tetragonal PtO by PBEsol (remark: without LO-TO splitting) => highest-frequency Γ mode without LO–TO splitting 640 cm⁻¹; vs experiment: highest zone-centre phonon = 657 cm⁻¹ (B1g, highest of Raman-active modes only, Raman scattering)
rhombohedral cadmium indium oxide Cd2In2O5 (R3m, no. 160) by r2SCAN (remark: without LO-TO splitting) => highest-frequency Γ mode without LO–TO splitting 593 cm⁻¹
Ga2AlB2P5 (Cm), on the lattice of Ga2AlB2As5 by PBEsol (remark: without LO-TO splitting) => highest-frequency Γ mode without LO–TO splitting 601 cm⁻¹
cubic palladium indium fluoride PdIn2F6 (Fm-3m, no. 225) by SevenNet-l3i5 (machine-learned potential) (remark: without LO-TO splitting) => highest-frequency Γ mode without LO–TO splitting 506 cm⁻¹
hexagonal Mn-Cu-Ga compound MnCuGa (P63/mmc, no. 194), +0.8% biaxial strain parallel to (11-20) by SevenNet-l3i5 (machine-learned potential) (remark: without LO-TO splitting) => highest-frequency Γ mode without LO–TO splitting 238 cm⁻¹
rhombohedral Ba-Ag-Zn-In compound BaAgZnIn (R3m, no. 160) by HSE12s (remark: without LO-TO splitting) => highest-frequency Γ mode without LO–TO splitting 151 cm⁻¹
chalcopyrite AgInS2, shear strain of +3% between the [100] and [001] directions by B3LYP (remark: without LO-TO splitting) => highest-frequency Γ mode without LO–TO splitting 315 cm⁻¹
monoclinic AlNbO4 by r2SCAN (remark: without LO-TO splitting) => highest-frequency Γ mode without LO–TO splitting 935 cm⁻¹
monoclinic Mg3Te2S (Cc, no. 9), -1.5% biaxial strain parallel to (001) by r2SCAN (remark: without LO-TO splitting) => highest-frequency Γ mode without LO–TO splitting 327 cm⁻¹
pyrophyllite dehydroxylate (Al2Si4O11) by MACE-MPA-0+D3(BJ) (machine-learned potential) (remark: without LO-TO splitting) => highest-frequency Γ mode without LO–TO splitting 1100 cm⁻¹
trigonal SiC (P3m1, no. 156), uniaxial [11-20] strain of +3% by PBEsol (remark: without LO-TO splitting) => highest-frequency Γ mode without LO–TO splitting 912 cm⁻¹; vs experiment: unstrained SiC (3-layer polytype, F-43m): highest zone-centre phonon = 795 cm⁻¹ (Raman)
orthorhombic indium sulfide In2S (Cmcm, no. 63), under biaxial strain of -4.5% in the (001) plane, other dimensions fixed by PBEsol (remark: without LO-TO splitting) => highest-frequency Γ mode without LO–TO splitting 224 cm⁻¹
monoclinic K3MgCdBiO6 (C2, no. 5) by PET-OMat-S (machine-learned potential) (remark: without LO-TO splitting) => highest-frequency Γ mode without LO–TO splitting 498 cm⁻¹
orthorhombic Sr2Ni2Si5Ge (Amm2, no. 38), under 4 GPa pressure by MACE-MPA-0 (machine-learned potential) (remark: without LO-TO splitting) => highest-frequency Γ mode without LO–TO splitting 356 cm⁻¹
tetragonal ordered ZnS0.5Se0.5 (I41/amd, no. 141), under 2 GPa pressure by HSE06 (remark: without LO-TO splitting) => highest-frequency Γ mode without LO–TO splitting 267 cm⁻¹
K2PbZrTe4 (P2/m) by SevenNet-0 (machine-learned potential) (remark: without LO-TO splitting) => highest-frequency Γ mode without LO–TO splitting 140 cm⁻¹
orthorhombic In5As3SO2 (Pmm2, no. 25), uniaxial [100] strain of -0.8% by r2SCAN (remark: without LO-TO splitting) => highest-frequency Γ mode without LO–TO splitting 510 cm⁻¹
trigonal Sb3GaP4 (P3m1, no. 156) by MACE-MPA-0 (machine-learned potential) (remark: without LO-TO splitting) => highest-frequency Γ mode without LO–TO splitting 322 cm⁻¹
orthorhombic TiGeO4 (Cmmm, no. 65), under 5 GPa pressure by PBEsol (remark: without LO-TO splitting) => highest-frequency Γ mode without LO–TO splitting 825 cm⁻¹
cubic Ca-Mg-Ga compound CaMgGa2 (Fm-3m, no. 225) by PBEsol (remark: without LO-TO splitting) => highest-frequency Γ mode without LO–TO splitting 212 cm⁻¹
cubic Ca-Y-Ir compound CaYIr4 (F-43m, no. 216) by HISS (remark: without LO-TO splitting) => highest-frequency Γ mode without LO–TO splitting 234 cm⁻¹
CaNiRuSi2 (I-4m2), on the lattice of CaPdRuSi2 by MACE-MPA-0 (machine-learned potential) (remark: without LO-TO splitting) => highest-frequency Γ mode without LO–TO splitting 307 cm⁻¹
galena (PbS) (Fm-3m) by HSE06 (remark: without LO-TO splitting) => highest-frequency Γ mode without LO–TO splitting 36 cm⁻¹; vs experiment: highest zone-centre phonon = 65 cm⁻¹ (at 300 K)
orthorhombic ordered AlP0.25As0.75 (Amm2, no. 38), under 2 GPa pressure by r2SCAN (remark: without LO-TO splitting) => highest-frequency Γ mode without LO–TO splitting 419 cm⁻¹
Ca2CdTe2S (Immm) by WC (remark: without LO-TO splitting) => highest-frequency Γ mode without LO–TO splitting 239 cm⁻¹
chalcopyrite AgInTe2, uniaxial [110] strain of +2.25% by r2SCAN (remark: without LO-TO splitting) => highest-frequency Γ mode without LO–TO splitting 163 cm⁻¹; vs experiment: unstrained AgInTe2 (I-42d): highest zone-centre phonon = 168 cm⁻¹ (far-infrared reflectivity)
tetragonal Al3BN2P2 (P-4m2, no. 115) by PET-OMat-S+D3(BJ) (machine-learned potential) (remark: without LO-TO splitting) => highest-frequency Γ mode without LO–TO splitting 717 cm⁻¹
RbNbO3 (R3m), on the lattice of KNbO3 by LDA (remark: without LO-TO splitting) => highest-frequency Γ mode without LO–TO splitting 541 cm⁻¹
orthorhombic Ta-Pd compound TaPd5 (Cmmm, no. 65), +2.4% biaxial strain parallel to (010) by PBEsol (remark: without LO-TO splitting) => highest-frequency Γ mode without LO–TO splitting 211 cm⁻¹
beta-Al2TiO5, -0.75% biaxial strain parallel to (100) by PBEsol (remark: without LO-TO splitting) => highest-frequency Γ mode without LO–TO splitting 884 cm⁻¹
trigonal ordered Ga0.25Al0.75As (P3m1, no. 156) by r2SCAN (remark: without LO-TO splitting) => highest-frequency Γ mode without LO–TO splitting 383 cm⁻¹
trigonal ordered In0.75Al0.25As (P3m1, no. 156) by HSE06 (remark: without LO-TO splitting) => highest-frequency Γ mode without LO–TO splitting 356 cm⁻¹